With rMS-RPBEl, we obtain for orthorhombic IrCo2Cu2Al (Imm2, #44) a density of states within about 0.2 eV of the Fermi level of 0.771 states/eV per atom, a spin polarisation near the Fermi level of -41.56 % and a largest spin moment on one atom of 1.729 μB.
Calculations on tetragonal Y2Cu2S5 (P42/m, #84) with DFT-HSE06 yield a formation energy of -1.2 eV per atom.
With DFT-r2SCAN, we obtain for orthorhombic Rb2K2Mg2SnSi (Amm2, #38) a calculated smallest direct gap of 0.653 eV.
With DFT-PBEsol, we obtain for HfZrNb2Ga2 (P4/mmm) a density of states within about 0.4 eV of the Fermi level of 0.751 states/eV per atom.
Calculations on orthorhombic Ta2O5 (Pbam, #55) (+1% strain applied along the [100] axis) with DFT-PBEsol (remark: doubtful) yield a hole mass (harmonic mean over directions) of 5.037 m_e.
With DFT-r2SCAN, we obtain for rhombohedral Ga2Al3P5 (R3m, #160) a lattice constant a of 3.864 Å, a lattice constant c of 47.31 Å, a density of 3.056 g/cm³ and a mean distance to the nearest neighbour of 2.365 Å.
Calculations on hexagonal PtNi3Si2 (P-6m2, #187) (external pressure of 4.5 GPa) with TM yield a calculated band gap of 0.0 eV.
Calculations on trigonal GeSi10C5 (P3m1, #156) (external pressure of 12 GPa) with GFN1-xTB (tight binding) yield a volume of 13 Å³ per atom.
Calculations on orthorhombic PdCuPSeS (Cmc21, #36) with DFT-PBEsol yield a volume of 17 Å³ per atom.
Calculations on BeSc2SiN4 (I-42m) (on the lattice of BeAl2SiN4) with PET-OMat-S (machine-learned potential) yield an elastic constant C11 of 318.3 GPa, an elastic constant C12 of 264.0 GPa, an elastic constant C13 of 313.3 GPa, an elastic constant C33 of 285.5 GPa and an elastic constant C44 of -76.04 GPa.
Calculations on CoNi4Ru2Al4 (P3m1) with AM05 yield a magnetic moment of 0.1 μB per atom.
Calculations on Sr2PtCu (P63/mmc) (-1.5% biaxial strain in the (0001) plane) with DFT-HSE06 yield a volume of 32 Å³ per atom.
With BEEF-vdW, we obtain for trigonal RaMnWO6 (P312, #149) (external pressure of 6 GPa) a volume of 15 Å³ per atom.
With DFT (LDA), we obtain for monoclinic WMoSSe3 (Pm, #6) (-0.8% strain applied along the [010] axis) a calculated smallest direct gap of 1.309 eV.
With PET-OMat-S (machine-learned potential), we obtain for orthorhombic SrPbGeSe4 (Ama2, #40) a volume of 30 Å³ per atom.
With LAK, we obtain for monoclinic Cu2CdSiSe2Te2 (C2, #5) a calculated band gap of 1.0 eV.
With DFT-HSE06, we obtain for FeSi-type RuSi (P213) (+1.5% biaxial strain in the (111) plane, other dimensions held) a calculated band gap of 0.7 eV. In experiments on unstrained RuSi (P213), the band gap is 0.31 eV (activated resistivity).
Calculations on SnC14Si (R3m) with GFN1-xTB (tight binding) yield a density of states within about 0.4 eV of the Fermi level of 0.161 states/eV per atom.
Calculations on InGaAl5P7 (R3m) with r2SCAN+SOC (remark: doubtful: it includes the strain energy of another functional's geometry) yield a formation energy of -0.6 eV per atom.
With rSCAN, we obtain for orthorhombic Au3InSb2 (Cmcm, #63) a density of states within about 0.4 eV of the Fermi level of 0.357 states/eV per atom.
Calculations on triclinic C10H8ClP3 (P-1, #2) with rVV10 yield a formation energy of 0.0 eV per atom.
With r2SCAN+D3(BJ), we obtain for monoclinic SnIBr2 (C2/m, #12) (-3% isotropic strain within the (001) plane) an energy relative to the unstrained cell of 5.445 meV/atom and a mean in-plane stress, positive in tension of -0.723 GPa.
With DFT-HSE06, we obtain for monoclinic CsRbK2Pt2Te4 (C2, #5) (+1% isotropic strain within the (010) plane) a calculated band gap of 1.6 eV.
With DFT-r2SCAN, we obtain for cubic CuInCr4Se8 (F-43m, #216) (moments aligned ↑↑↓↓) a magnetic moment of 0.0 μB per atom.
Calculations on triclinic C8H9NOS (P-1, #2) (external pressure of 1.5 GPa) with GW (G₀W₀@r2SCAN) yield a calculated band gap of 5.7 eV.
Calculations on tetragonal CClN (I4mm, #107) (external pressure of 1.5 GPa) with r2SCAN+D3(BJ) yield a hole mass (harmonic mean over directions) of 1.335 m_e, an elastic constant C11 of 14.12 GPa, an elastic constant C12 of 19.49 GPa, an elastic constant C13 of 4.55 GPa and an elastic constant C33 of 85.20 GPa.
Calculations on Ba2PbWO6 (C2/m) (on the lattice of Ba2CaWO6) with DFT-HSE06 yield a calculated band gap of 2.4 eV.
With N12, we obtain for orthorhombic AgZn5 (Cmmm, #65) (-1.2% isotropic strain within the (001) plane) a density of states within about 0.2 eV of the Fermi level of 0.301 states/eV per atom.
With PBEsol+U+SOC, we obtain for trigonal Eu2MnH6 (P-3m1, #164) (lattice parameters set to Eu2MgH6 values) a density of states within about 0.2 eV of the Fermi level of 0.270 states/eV per atom, a largest spin moment on one atom of 6.686 μB and a largest orbital moment on one atom, in size of 0.026 μB.
With AM05+U+SOC, we obtain for rhombohedral LiIrSi2O6 (R3, #146) a calculated smallest direct gap of 2.547 eV.
With r2SCAN+rVV10, we obtain for trigonal ScInN2 (P3m1, #156) (-3.6% strain applied along the [0001] axis) a calculated smallest direct gap of 1.109 eV.
With DFT (LDA), we obtain for monoclinic VCdI4 (C2/m, #12) a largest spin moment on one atom of 2.466 μB.